Computed values

LDA run on B31 rhodium monogermanide, (001) slab, t_film = 9.7 Å finished: theoretical E_gap = 0.00 eV; vs observed: bulk RhGe (Pnma): band gap 0 eV (a metal, no gap)
LDA run on ordered In₀.₅Ga₀.₅O in P3m1, #156, isolated sheet, 1L nanosheet finished: theoretical E_gap = 0.00 eV
LDA run on ordered PdGe₀.₅Si₀.₅ in P2₁/m, #11, (001) slab, t_film = 6.3 Å finished: theoretical E_gap = 0.00 eV
PBE+D3 run on ordered AlP₀.₂₅Sb₀.₂₅As₀.₅ in Cm, #8 finished: theoretical E_gap = 0.91 eV
r2SCAN run on CuPt-ordered InP₀.₅As₀.₅, (112̄0) slab, t_film = 6.3 Å finished: theoretical E_gap = 0.83 eV
LDA run on rutile TiO2 in P42/mnm, (001) surface, 8.8 Å film finished: theoretical E_gap = 2.50 eV; vs observed: bulk TiO2 (rutile, P42/mnm): band gap 3.0 eV (bulk)
PBE run on ScVC₂ in R3̄m, #166 finished: theoretical E_gap = 0.00 eV
r2SCAN run on ScY2AlO6 in P-6m2, (11-20) surface, 7.1 Å film finished: theoretical E_gap = 3.71 eV
HSE06@PBE run on ordered Ge₀.₂₅Si₀.₇₅ in R3m, #160, (112̄0) slab, H-passivated thin film, t = 3.9 Å finished: theoretical E_gap = 2.85 eV
PBEsol run on MnAu₂ in I4/mmm, #139, (001) slab, t_film = 8.7 Å finished: theoretical E_gap = 0.00 eV
HSE06@PBE run on t-hafnium(IV) oxide finished: theoretical E_gap = 6.54 eV; vs observed: HfO2 (phase not stated): band gap 5.8 eV (approximate)
HSEsol run on ordered Cd₀.₆Zn₀.₄S₀.₆Te₀.₂Se₀.₂ in P1, #1 finished: theoretical E_gap = 1.75 eV
HSEsol run on InGaAlAs₃ in P3m1, #156, (112̄0) slab, t_film = 6.2 Å finished: theoretical E_gap = 0.87 eV
PBEsol run on AlB₂N₃, isolated sheet finished: theoretical E_gap = 3.89 eV
HSE06@PBE run on In₂GaP₃ in I4̄m2, #119 finished: theoretical E_gap = 1.34 eV
HSE06@PBE run on ordered Ge₀.₅Si₀.₅O₂ in Pc, #7, (010) slab, t_film = 14.1 Å finished: theoretical E_gap = 4.90 eV
PBE0@PBE run on ordered W₀.₅Mo₀.₅O₃ in Pm, #6, isolated sheet, 1L nanosheet finished: theoretical E_gap = 3.47 eV
r²SCANh run on MnCoF4 in Cmmm, (100) surface, 10.1 Å film (remark: not the ground state) finished: theoretical E_gap = 1.54 eV
HSE06@PBE run on Ca3SnH2 in Cmcm finished: theoretical E_gap = 0.65 eV
PBEsol run on LiNbS3 in R3c, (11-20) surface, 12.6 Å film finished: theoretical E_gap = 0.91 eV
PW91 run on TiVO₄ in Cmmm, #65, (100) slab, t_film = 6.5 Å (remark: doubtful: the gap is so narrow that the bands may be crossed or inverted) finished: theoretical E_gap = 0.09 eV
PBEsol run on GaCl₂ (digallium tetrachloride) in Pnna, #52, (001) slab, t_film = 14.2 Å finished: theoretical E_gap = 3.56 eV
revPBE+D3(BJ) run on Sb₂Se₂Te in R3̄m, #166, isolated sheet, layer count 2 finished: theoretical E_gap = 0.45 eV
GLLB-SC run on CuPt-ordered In₀.₅Al₀.₅P in R3m, #160, (112̄0) slab, t_film = 8.1 Å finished: theoretical E_gap = 2.79 eV; vs observed: In0.5Al0.5P (zincblende random alloy, F-43m): smallest direct gap 2.6 eV (film, low-temperature optical absorption)